DFT (PBE) gives PbSi3C2Ge2 in Cmm2, #35 a ΔEf of 0.5 eV atom⁻¹.
DFT (PBE) predicts that Ti4Al2CN in P-3m1, #164 (remark: doubtful: it includes the strain energy of another functional's geometry) has a ΔEf of -1.0 eV atom⁻¹.
DFT (PBEsol) predicts that FeSnF4 in Cmmm, #65 (remark: doubtful: it includes the strain energy of another functional's geometry) has a ΔEf of -1.9 eV atom⁻¹.
DFT (PBEsol) gives NaTaO3 in R3c a ΔEf of -2.7 eV atom⁻¹. Measurements on NaTaO3 (orthorhombic perovskite, Pnma) find a formation enthalpy of -1378 kJ/mol (powder, 298 K, oxide melt solution calorimetry with thermochemical cycle).
PBE+D3(BJ) gives InGaNSb in P3m1, #156 a ΔEf of 0.1 eV atom⁻¹.
TPSS gives Sn3C2Ge in P3m1, #156 (remark: doubtful: it includes the strain energy of another functional's geometry) a ΔEf of 0.7 eV atom⁻¹.
SevenNet-0 (machine-learned potential) gives TaNb2C3 in C2/m, #12 (C2/m order with 44% unlike pairs) a ΔEf of -0.5 eV atom⁻¹.
DFT (PBE) predicts that Mn3GaP in Pm-3m, #221 (remark: not the ground state) has a ΔEf of 0.2 eV atom⁻¹.
DFT (PBE) predicts that NaInTe2 in I4/mcm, #140 has a ΔEf of -0.6 eV atom⁻¹.
DFT (r2SCAN) predicts that La2PtIn5Ga5 in I-4m2, #119 has a ΔEf of -0.5 eV atom⁻¹.
SevenNet-0 (machine-learned potential) gives C15b MgCu4Sn a ΔEf of -0.1 eV atom⁻¹.
SevenNet-0 (machine-learned potential) predicts that rocksalt cadmium sulfide (remark: doubtful: it includes the strain energy of another functional's geometry) has a ΔEf of -0.5 eV atom⁻¹. In experiments on CdS (P63mc), the formation enthalpy is -161.9 kJ/mol, or -0.839 eV/atom (single crystal, 298 K).